| compound | symmetry | system | theory | remark | result | experiment |
|---|---|---|---|---|---|---|
| ZrTaCr$_2$C$_4$ | No. 166 | - | DFT-PBEsol | - | atomic volume 10 Å³ per atom | - |
| In$_2$AlPAs$_2$ | No. 44 | - | DFT-PBEsol | - | VRH shear modulus G 31.71 GPa; aggregate Young's modulus Y (VRH) 81.80 GPa; Poisson's ratio (Hill) 0.290; empirically estimated Vickers hardness 4.789 GPa; polycrystalline P-wave velocity 4.736 km/s | - |
| Hf$_3$V$_4$N$_7$ | No. 12 | - | DFT-PBEsol | - | calculated band gap E$_g$ 0.0 eV | - |
| RuO$_4$ | No. 15 | ε$_{biax}$ = +1% in the (001) plane | r²SCAN+D3(BJ) | - | atomic volume 15 Å³ per atom | - |
| BaSrMnZn2As2O2 | I4mm | +1% biaxial strain in the (001) plane | DFT-PBEsol | - | density of states within about 0.2 eV of the Fermi energy 0.343 states/eV per atom; spin polarization near the Fermi level -71.81 %; highest spin moment of any atom 4.035 μB; energy difference ΔE with respect to the unstrained lattice 1.356 meV atom⁻¹; average in-plane stress (tensile positive) 1.143 GPa | - |
| Pt5Ni | P4/mmm | spins ferromagnetic | HISS | doubtful | total magnetic moment per atom 0.6 μ_B/atom | - |
| UCo$_5$Si$_3$ | No. 123 | ε$_{biax}$ = +2.25% in the (001) plane | HISS | - | calculated band gap E$_g$ 0.0 eV | - |
| Hf2CrAg | P4/mmm | - | AM05 | - | density of states within about 0.2 eV of the Fermi energy 0.945 states/eV per atom; mean magnitude of the group velocity on the Fermi surface 3.166 10⁵ m/s | - |
| Fe2P-type Pd$_2$Ge | - | - | DFT-r2SCAN | - | bulk modulus 169 GPa | - |
| ScHfIrCo | F-43m | - | vdW-DF | - | density of states within about 0.2 eV of the Fermi energy 0.615 states/eV per atom; mean magnitude of the group velocity on the Fermi surface 3.723 10⁵ m/s; spin polarization near the Fermi level 7.10 %; highest spin moment of any atom 0.860 μB | - |
| CuP2CrSe6 | C2 | - | DFT-HSE06 | - | highest spin moment of any atom 3.140 μB | - |
| ordered Ir$_2$Si$_{0.5}$Ge$_{0.5}$ | No. 31 | +3.6% [100]/[001] shear strain | r²SCAN+SOC | - | density of states within about 0.4 eV of the Fermi energy 0.491 states/eV per atom | - |
| TiV$_2$Mn | No. 225 | fixed TiV$_2$Mo cell | LAK | doubtful | total magnetic moment per atom 0.8 μ_B/atom | - |
| HfZr2VSe8 | P2/m | - | rev-vdW-DF2 | - | atomic volume 24 Å³ per atom | - |
| Ag3HfH7 | Fmm2 | - | DFT-PBEsol | - | hole conductivity effective mass (directional harmonic mean) 0.465 m_0 | - |
| HfTi$_2$Ga$_4$ | No. 71 | - | SG4 | - | density of states within about 0.2 eV of the Fermi energy 0.457 states/eV per atom | - |
| corundum-type Ga$_2$O$_3$ | - | - | DFT-PBEsol | without LO-TO splitting | highest phonon wavenumber at q = 0 (without LO–TO splitting) 669 cm⁻¹ | Ga2O3 (corundum, R-3c): highest zone-centre phonon 686.7 cm⁻¹ (film, Raman scattering) |
| CdCuZn2O4 | P2/m | - | DFT-r2SCAN | - | atomic volume 11 Å³ per atom | - |
| ordered Sn$_{0.5}$Si$_{0.5}$As | No. 122 | - | DFT-PBEsol | - | density of states within about 0.2 eV of the Fermi energy 0.128 states/eV per atom | - |
| FeIr$_6$Cu | No. 123 | uniaxially strained by -2.4% along [110] | PBEsol+DMFT | - | calculated band gap E$_g$ 0.0 eV | - |
| YbHg$_2$P$_2$ | No. 164 | - | DFT (LDA) | doubtful: it includes the strain energy of another functional's geometry | formation energy from the elements -0.5 eV/atom | - |
| PtPdRu$_6$Si$_4$ | No. 6 | - | DFT-r2SCAN | - | atomic volume 13 Å³ per atom | - |
| TaWCo$_6$ | No. 25 | ε$_{biax}$ = -2% in the (001) plane | PBEsol+DMFT | - | largest paramagnetic-state d-shell local moment at long times 0.321 μB; largest instantaneous d-electron local moment 1.450 μB; quasiparticle mass enhancement 1/Z 1.508 | - |
| Ba$_5$SnS$_6$ | No. 12 | - | PET-OMat-S (machine-learned potential) | - | VRH shear modulus G 23.96 GPa; aggregate Young's modulus Y (VRH) 60.21 GPa; Poisson's ratio (Hill) 0.256; polycrystalline P-wave velocity 4.133 km/s; isotropic aggregate V$_S$ 2.366 km/s; Debye temperature from elastic constants 245.9 K | - |